First-principles data

PdIrHf₂(0 0 1) surface in Cmcm, #63, 8.6 Å thick layer by PBEsol -> N(E) within ~0.2 eV of E_F 0.682 states/eV per atom
ZnNa₂PH(1 0 0) surface in P2₁/m, #11, 12.0 Å thick layer by HSE06 -> slab thickness between the outermost nuclei 10.56 Å, min. internuclear distance 1.735 Å
TaHf₄Sb₄ in I4/m, #87 by LDA (remark: doubtful: it includes the strain energy of another functional's geometry) -> alloy formation enthalpy from the I4/m parent compounds Hf₅Sb₄ and Ta₅Sb₄ -43.69 meV atom⁻¹
AuLaS₂(0 0 1) surface in Pmma, #51, 17.3 Å thick layer by HSE06 -> mean nearest-neighbor separation 2.575 Å, slab thickness between the outermost nuclei 15.80 Å, min. internuclear distance 2.335 Å
weberite-type AlZnAg₂F₇, substitutional mercury impurity at the silver site (8-fold site), sublattice concentration 1/8 by PBEsol (remark: doubtful) -> total spin magnetic moment of the cell 0.083 Bohr magnetons, maximum local spin moment 0.029 Bohr magnetons
CuCNS in P63mc, Bi substituting for S, 1 in 8 by r2SCAN -> lattice constant a 3.860 Å, c lattice constant 11.01 Å, ⟨d_NN⟩ at the dopant site 2.221 Å, relative change in volume per atom 4.699 %
InGaSTe in P-3m1, sheet, 1 layer by r2SCAN+D3(BJ) -> formation energy per atom -0.4 eV per atom
Cu5Al4 in I4/mmm, (110) surface, 11.1 Å film by EAM (force field) -> surface formation energy 1.2 J m⁻²
orthorhombic MgSiN₂ in Pna2₁, #33, substitutional chlorine impurity at the nitrogen site (site 2 of 2), sublattice concentration 1/16 by HSE06 -> theoretical maximum gap around the Fermi energy 2.906 eV, theoretical occupied-unoccupied gap 2.042 eV; vs observed: undoped MgSiN2 (wurtzite-type superstructure, orthorhombic, Pna21): band gap = 5.6 eV (powder, X-ray absorption and emission spectroscopy)
In₃Ag₁₃ in Amm2, #38 by HISS (remark: doubtful) -> N(E) within ~0.4 eV of E_F 0.220 states/eV per atom
CaCu2Al2 in I4/mmm, Ge substituting for Al, 1 in 10 by LDA (remark: doubtful: it includes the strain energy of another functional's geometry) -> substitution energy E_sub -0.1 eV
TlLa₂NaTe₄ in P2/m, #10, substitutional cadmium impurity at the thallium site, sublattice concentration 1/4 by r2SCAN+rVV10 -> theoretical maximum gap around the Fermi energy 0.797 eV, theoretical occupied-unoccupied gap 0.000 eV
WZn₂MgO₆ in R3, #146, neutral zinc vacancy (3-fold site), supercell of 40 atoms by PBEsol -> mean radial shift ⟨Δr⟩ of the defect's first neighbours (negative if inward) 0.186 Å, largest displacement of a host atom 0.194 Å
Al₂Se₃ in I4₁md, #109, neutral selenium vacancy (2-fold site), 30-atom simulation cell, Al-rich chemical potentials by PBEsol -> E_f 1.7 eV
pyrite-type PbO₂ in Pa3̄, #205 by LDA (remark: doubtful: it includes the strain energy of another functional's geometry) -> formation energy per atom -1.2 eV per atom; vs observed: PbO2 (rutile, P42/mnm): formation enthalpy = -277 kJ/mol, or -0.957 eV/atom (298 K)
Ta2WMo2 in Fmm2 by r2SCAN -> mean atomic volume 17 Å3/atom
NbBi₂NaO₆(0 1 0) surface in P2₁/c, #14, 12.1 Å thick layer by HSE06 -> ionization potential 6.4 eV
V₅B₂Ge in Fmmm, #69, substitutional zinc impurity at the germanium site, sublattice concentration 1/4 by SevenNet-l3i5 (machine-learned potential) -> substitution energy E_sub 1.4 eV
La2Al4SnSi3 in Amm2 by PET-OMat-S (machine-learned potential) (remark: doubtful: it relaxed to a cell whose proportions differ from the given one's by over 8%) -> transverse sound velocity v_t of the polycrystalline aggregate 1.945 km s⁻¹, Debye temperature from elastic constants 236.8 K
NdNi2Sb2 in P4/nmm, (100) surface, 4.4 Å film by PBEsol -> mean nearest-neighbor separation 2.553 Å, slab thickness between the outermost nuclei 2.963 Å, min. internuclear distance 2.500 Å
Al₃As₂Sb in Pm, #6, neutral arsenic vacancy (site 1 of 4), supercell of 48 atoms by HSE06 (remark: doubtful) -> total spin magnetic moment of the cell 1 Bohr magnetons
BaLa2Co in R3m, Au substituting for Co, 1 in 7 by PBEsol -> substitution energy E_sub -1.0 eV
CuSrGe in P6₃/mmc, #194 by PET-OMat-S (machine-learned potential) -> mean atomic volume 24 Å3/atom
Rh₅Y₂P₂ in P4/mmm, #123 by LDA -> N(E) within ~0.4 eV of E_F 0.483 states/eV per atom